[DFT (LDA)] SrAu5 (P6/mmm) (remark: without LO-TO splitting): highest-frequency Γ mode without LO–TO splitting = 207 1/cm
[DFT-PBE] β-lead(IV) oxide (P42/mnm): density ρ = 8.923 g/cc, average nearest-neighbour interatomic distance = 2.208 Å, unit-cell edge length a = 5.082 Å, unit-cell parameter c = 3.447 Å, Pb-site bond length averaged over the 6 nearest neighbours = 2.210 Å; vs measured: density = 9.64 g/cm³ (plattnerite), a = 4.952, c = 3.386 Å (plattnerite)
[DFT (LDA)] beta-silicon nitride: calculated band gap = 4.14 eV; vs measured: Si3N4 (amorphous): band gap = 5.0 eV (approximate value)
[DFT (LDA)] magnesium sulphide (P63mc), biaxially strained by +1.2% in the (0001) plane: E(ε) − E(0) = 1.920 meV atom⁻¹, avg. in-plane stress (+ = tension) = 1.167 GPa
[DFT-PBE] ZrGeSi4N8 (R3m), +2% equibiaxial strain in (11-20), other strain components zero: E(ε) − E(0) = 11.39 meV atom⁻¹, avg. in-plane stress (+ = tension) = 8.896 GPa
[DFT-PBEsol] WSiC2 (P3m1): c33 = 528.2 GPa, c44 = 38.75 GPa, Hill-averaged Poisson ratio = 0.353, longitudinal sound speed in the polycrystalline material = 6.381 km s⁻¹, transverse sound velocity vt of the polycrystalline aggregate = 3.040 km s⁻¹, Debye characteristic temperature from elastic data = 452.4 K
[MS2] Ag12Sn3Sb (Pmm2), uniaxial strain ∥ [100]: +1.5%: calculated band gap = 0.00 eV
[DFT (LDA)] lithium gallium oxide (P4/mmm), +1.6% strain along [001], no Poisson relaxation (remark: without LO-TO splitting): highest-frequency Γ mode without LO–TO splitting = 640 1/cm
[optB88-vdW] Zr3TiC4 (Pm-3m), on the lattice of HfZr3C4: calculated band gap = 0.00 eV
[DFT-PBE] CaMnSi (P4/nmm), uniaxial strain ∥ [001]: +0.75%: electronic density of states near the Fermi level (within about 0.2 eV) = 0.718 states/eV per atom, spin polarisation of the electronic states near the Fermi level = -13.53 %, largest on-site spin moment = 2.059 Bohr magnetons; vs measured: unstrained CaMnSi (P4/nmm): ordered moment = 3.27 μB (powder, for Mn, neutron diffraction)
[rSCAN] MoAsBr (P-6m2) (remark: doubtful: it includes the strain energy of another functional's geometry): ΔHf = -0.02 eV atom⁻¹
[MS2] β-quartz silicon dioxide, 4 GPa: calculated band gap = 6.15 eV; vs measured: SiO2 (amorphous, fused silica) at ambient pressure: band gap = 9.0 eV (298 K)
[DFT-PBE] Ga4Al2N3P3 (Cm): electronic density of states near the Fermi level (within about 0.4 eV) = 0.025 states/eV per atom
[PBE+U] Li2MnV3O8 (R3m), uniaxial strain ∥ [0001]: -1.5%: largest on-site spin moment = 4.515 Bohr magnetons
[SevenNet-0 (machine-learned potential)] zirconium germanate (P21) (remark: doubtful: it relaxed to a cell whose proportions differ from the given one's by over 8%): incompressibility = 184 GPa; vs measured: ZrGeO4 (I41/a): bulk modulus = 238 GPa (high-pressure angle-dispersive powder X-ray diffraction)
[DFT-PBE] InHF2 (P4/mmm), biaxially strained by +3% in the (001) plane: strain component in the direction normal to (001) = -0.557 %